DFT results

formula, symmetry, case, method, remark, result, measured
Mg1 Mo1 N2, P-6m2, -, DFT (r2SCAN), -, DOS within ~0.4 eV of EF 0.368 states/eV per atom; energy relative to the P63/mmc ordering 487.2 meV atom⁻¹, -
Al3 As5 In3 Sb1, P3m1, constrained to the In3Al3P5Sb lattice, hybrid DFT (HSE06), -, theoretical Eg 0.5 eV, -
C6H12N2O8, P-1, -, HSE06+D3, doubtful, me* 5.40 m₀, -
B19 VPt, -, -, DFT (LDA), -, DOS within ~0.2 eV of EF 0.995 states/eV per atom; average vF 3.119 10⁵ m/s, -
CdCN2, I-42d, -, DFT-PBEsol, -, elastic constant C13 65.31 GPa; elastic constant C33 151.2 GPa; elastic constant C44 13.54 GPa; isotropic Poisson ratio (VRH) 0.392; longitudinal sound velocity vl (polycrystalline) 4.218 km s⁻¹; transverse sound velocity vt of the polycrystalline aggregate 1.778 km s⁻¹, -
Al2 Ge1 O2, I4/mmm, -, MACE-MPA-0 (machine-learned potential), -, E_f -1.7 eV atom⁻¹, -
Hf2 S7 Sr3, I4/mmm, -, DFT-PBEsol, -, E_f -1.8 eV atom⁻¹, -
Ti3Rh2Cu2Al, Pmm2, -, hybrid DFT (HSE06), -, DOS within ~0.2 eV of EF 0.501 states/eV per atom, -
Cs2NaYbCl6, Fm-3m, +1.2% biaxial strain in the (001) plane, SOGGA11-X, 4f levels left out, theoretical Eg 8.3 eV, "Cs2NaYbCl6 (Fm-3m): optical gap 4.12 eV (nanostructure, UV-vis absorption)"
Nb5 Se4, I4/m, -, hybrid DFT (HSE06), -, DOS within ~0.2 eV of EF 0.385 states/eV per atom, -
Ta7CrAu4, I4mm, -, PET-OMat-S (machine-learned potential), without LO-TO splitting, ω_max(Γ) 223 1/cm, -
Al3 Au2 Pt1, P4/mmm, -, DFT (LDA), -, volume 15 Å^3/atom, -
Sr2MnWO6, P21/c, +1.6% biaxial strain in the (100) plane, PBEsol0, not the ground state, magnetization M 0.5 μ_B/atom, -
Al1 Ni1 O3, R3c, constrained to the TiNiO3 lattice, MACE-MPA-0 (machine-learned potential), -, elastic constant C44 24.54 GPa; isotropic Poisson ratio (VRH) 0.329; longitudinal sound velocity vl (polycrystalline) 6.169 km s⁻¹; transverse sound velocity vt of the polycrystalline aggregate 3.117 km s⁻¹; Debye temperature from elastic wave velocities 475.5 K, -
Pb3Ge2SSe4, R3m, on the lattice of Pb3Sn2SSe4, DFT (r2SCAN), -, average nearest-neighbor distance ⟨dNN⟩ 2.869 Å; average nearest-neighbor distance at the 6-coordinate Ge site 2.939 Å, -
ScCr2AlO6, R3, -, PBEsol+U, -, highest spin moment of any atom 2.913 μB, -
C3H5NS2, P-1, -, DFT (r2SCAN), -, directional harmonic mean hole mass ⟨1/mh*⟩⁻¹ 1.423 m₀, -
Ir3 Sn1 Y3, Cmcm, constrained to the Y3Co3Sn lattice, DFT-PBEsol, -, average nearest-neighbor distance ⟨dNN⟩ 2.646 Å; avg. 1NN shell distance (Ir site) 2.536 Å, -
As1 Sb2 Se1 Y4, P2/m, -, PET-MAD-S 1.6 (machine-learned potential), -, E_f -1.7 eV atom⁻¹, -
Bi1 Cl6 Ga1, R-3, -, SevenNet-0 (machine-learned potential), -, elastic constant C44 17.89 GPa; isotropic Poisson ratio (VRH) 0.179; longitudinal sound velocity vl (polycrystalline) 2.993 km s⁻¹; transverse sound velocity vt of the polycrystalline aggregate 1.871 km s⁻¹; Debye temperature from elastic wave velocities 203.8 K, -
Cu2 Ni3 Zn3, Immm, -, DFT (r2SCAN), -, DOS within ~0.2 eV of EF 0.345 states/eV per atom, -
As1 B4 Mo10 P1, I422, under uniaxial strain of -1% in the [100] direction, r2SCAN+D3(BJ), -, volume 12 Å^3/atom, -
Ga5 Mo1 Ni1 Ti1, Pmm2, -, DFT (r2SCAN), -, volume 15 Å^3/atom, -
Ag2 Al1 Ga1 S1 Se3, P1, -, MN15-L, -, theoretical Eg^dir 1.903 eV, -
rock-salt indium nitride, Fm-3m, ε_biax = -2.4% in the (001) plane, GFN1-xTB (tight binding), -, strain energy 16.97 meV atom⁻¹; direction-averaged in-plane stress σip (positive for tension) -8.674 GPa, -
Hg2 Mg4 S1 Te5, P3m1, P = 3 GPa, optB88-vdW, -, theoretical Eg 0.0 eV, -
Ga2Mg5Bi, I4/mmm, -0.8% biaxial strain in the (001) plane, DFT (r2SCAN), -, DOS within ~0.2 eV of EF 0.374 states/eV per atom; strain energy 0.671 meV atom⁻¹; direction-averaged in-plane stress σip (positive for tension) -0.669 GPa, -
CdTiCl6, R-3, -, PET-OMat-S (machine-learned potential), -, shear modulus (VRH average) 13.07 GPa; Young's modulus (Voigt–Reuss–Hill average) 32.00 GPa; elastic constant C11 32.17 GPa; elastic constant C12 6.12 GPa; elastic constant C13 14.36 GPa; elastic constant C33 47.67 GPa, -
GaAlPAs, Pmm2, at 1.5 GPa, DFT-PBEsol, -, maximum first-shell bond length around gallium 2.422 Å; volume change -1.827 %, -
Cr3 O8 Zn3, R-3m, -, DFT-PBEsol, -, volume 10 Å^3/atom, -
In5Ga3Se8, P3m1, -1% uniaxial strain along [11-20], rev-vdW-DF2, -, me* 0.07 m₀, -
Hf5Sb4, I4/m, -, DFT (r2SCAN), -, mass density 10.08 g/cc; average nearest-neighbor distance ⟨dNN⟩ 2.919 Å; a 10.95 Å; c lattice constant 3.790 Å; average nearest-neighbor distance at the 6-coordinate Sb site 2.945 Å, -